First-principles data

Ba2SiN2Cl2 (No. 12), at 2 GPa | HSE06@PBE | calculated smallest direct gap: 4.275 eV
AlGa2N3 (Cc) | TASK | calculated smallest direct gap: 3.785 eV; vs experimental value: AlGa2N3 (alloy, P63mc): band gap 4.09 eV (film, photoluminescence peak)
Mg3Zn5S8 (Pm), -2% biaxial strain in the (100) plane | HSE06@PBE | calculated smallest direct gap: 3.559 eV
cubic barium zirconium oxide (No. 221), +0.8% biaxial strain in the (110) plane | GW (G0W0 from PBE) | calculated smallest direct gap: 4.672 eV; vs experimental value: unstrained BaZrO3 (cubic perovskite, Pm-3m): smallest direct gap 4.86 eV (UV-visible transmittance)
In2PAs (No. 122), +1.5% uniaxial strain along [001] | DFT-PBEsol (remark: doubtful: the gap is so narrow that the bands may be crossed or inverted) | calculated smallest direct gap: 0.038 eV
cubic TaPb2ScO6 (No. 225) | PBE0 | calculated smallest direct gap: 4.848 eV
Ga4PAs3 (No. 160) | HSE03 | calculated smallest direct gap: 1.132 eV; vs experimental value: Ga4PAs3 (alloy, F-43m): band gap 1.72 eV (film, photoluminescence)
ilmenite cadmium metatitanate | HSEsol | calculated smallest direct gap: 4.720 eV; vs experimental value: CdTiO3 (R-3): band gap 3.98 eV (film, 125.07 nm, UV-Vis transmission)
AlBN2 (P-4m2), +2% biaxial strain in the (100) plane | DFT-r2SCAN | calculated smallest direct gap: 3.528 eV
Bi2SnSb2Te7 (No. 156), +2.4% biaxial strain in the (0001) plane, other dimensions held | DFT (LDA) (remark: doubtful: the gap is so narrow that the bands may be crossed or inverted) | calculated smallest direct gap: 0.114 eV
Cs2ScInI6 (Fm-3m) | DFT-PBE | calculated smallest direct gap: 1.970 eV
SnSi5C6 (P3m1) | GW (G0W0 from PBEsol) | calculated smallest direct gap: 3.249 eV